{"formula": "Fe3Co2Ni", "sg": "P-3m1", "xc": "DFT (PBE)", "average DOS within approximately ±0.2 eV of the Fermi level [states/eV per atom]": 1.213, "near-EF spin polarization [%]": -76.23, "maximum local spin moment [Bohr magnetons]": 2.825}
{"formula": "CrTi2HfN4", "sg": "P2/m", "xc": "DFT-LDA", "average DOS within approximately ±0.2 eV of the Fermi level [states/eV per atom]": 0.432, "near-EF spin polarization [%]": -12.54, "maximum local spin moment [Bohr magnetons]": 1.305}
{"formula": "ordered Si1.5Ge0.5C", "sg": "P3m1", "xc": "DFT (PBE)", "average DOS within approximately ±0.2 eV of the Fermi level [states/eV per atom]": 0.245}
{"formula": "Ba2TiMoO6", "sg": "I4/mmm", "case": "using the Sr2TiMoO6 cell parameters", "xc": "DFT (r2SCAN)", "average DOS within approximately ±0.2 eV of the Fermi level [states/eV per atom]": 0.320}
{"formula": "Cu2Sb", "sg": "P4/nmm", "case": "+0.75% biaxial strain in the (001) plane", "xc": "DFT-LDA", "average DOS within approximately ±0.2 eV of the Fermi level [states/eV per atom]": 0.276, "E(ε) − E(0) [meV/atom]": 1.057, "average in-plane stress (tensile positive) [GPa]": 1.341}
{"formula": "CoTe", "sg": "P63/mmc", "xc": "WC", "average DOS within approximately ±0.2 eV of the Fermi level [states/eV per atom]": 0.819, "average band velocity magnitude at EF [10⁵ m/s]": 3.448}
{"formula": "WMnO4", "sg": "Cmmm", "xc": "DFT (PBE)", "average DOS within approximately ±0.2 eV of the Fermi level [states/eV per atom]": 0.263, "near-EF spin polarization [%]": 50.14, "maximum local spin moment [Bohr magnetons]": 3.946, "experiment": "WMnO4 (P2/c): ordered moment = 4.6 μB (for Mn, at a low temperature, by neutron powder diffraction, on a polycrystal)"}
{"formula": "BaSrPb2O6", "sg": "P4mm", "xc": "DFT-LDA", "average DOS within approximately ±0.2 eV of the Fermi level [states/eV per atom]": 0.279}
{"formula": "ZrNbCN", "sg": "P4/mmm", "case": "under uniaxial strain of -1.5% in the [001] direction", "xc": "DFT (r2SCAN)", "average DOS within approximately ±0.2 eV of the Fermi level [states/eV per atom]": 0.355, "average band velocity magnitude at EF [10⁵ m/s]": 8.067, "E(ε) − E(0) [meV/atom]": 5.711, "applied uniaxial stress (σ > 0 for tension) [GPa]": -10.37}
{"formula": "PtNiGe2", "sg": "Pmc2_1", "case": "under uniaxial strain of +1% in the [001] direction", "xc": "DFT (PBEsol)", "average DOS within approximately ±0.2 eV of the Fermi level [states/eV per atom]": 0.305}
{"formula": "V2InC", "sg": "P6_3/mmc", "case": "-3% (0001) biaxial strain", "xc": "vdW-DF", "average DOS within approximately ±0.2 eV of the Fermi level [states/eV per atom]": 0.639}
{"formula": "GePb2C2", "sg": "R3m", "xc": "DFT-LDA", "average DOS within approximately ±0.2 eV of the Fermi level [states/eV per atom]": 0.132}
{"formula": "AlCu", "sg": "R-3m", "case": "under uniaxial strain of +1.2% in the [0001] direction", "xc": "DFT (PBE)", "average DOS within approximately ±0.2 eV of the Fermi level [states/eV per atom]": 0.307, "average band velocity magnitude at EF [10⁵ m/s]": 9.394}
{"formula": "SnGe", "sg": "Imm2", "case": "+3.6% uniaxial strain along [010], other dimensions held", "xc": "LAK", "average DOS within approximately ±0.2 eV of the Fermi level [states/eV per atom]": 0.045}
{"formula": "RuPdNi2Ge4", "sg": "Pm", "case": "-0.75% (001) biaxial strain", "xc": "DFT (PBE)", "average DOS within approximately ±0.2 eV of the Fermi level [states/eV per atom]": 0.333, "E(ε) − E(0) [meV/atom]": 1.029, "average in-plane stress (tensile positive) [GPa]": -1.457}
{"formula": "PtPdSi", "sg": "F-43m", "case": "(001) plane strained biaxially by +3%, remaining dimensions unchanged", "xc": "BLYP", "average DOS within approximately ±0.2 eV of the Fermi level [states/eV per atom]": 0.476, "average band velocity magnitude at EF [10⁵ m/s]": 6.735, "average in-plane stress (tensile positive) [GPa]": 7.584}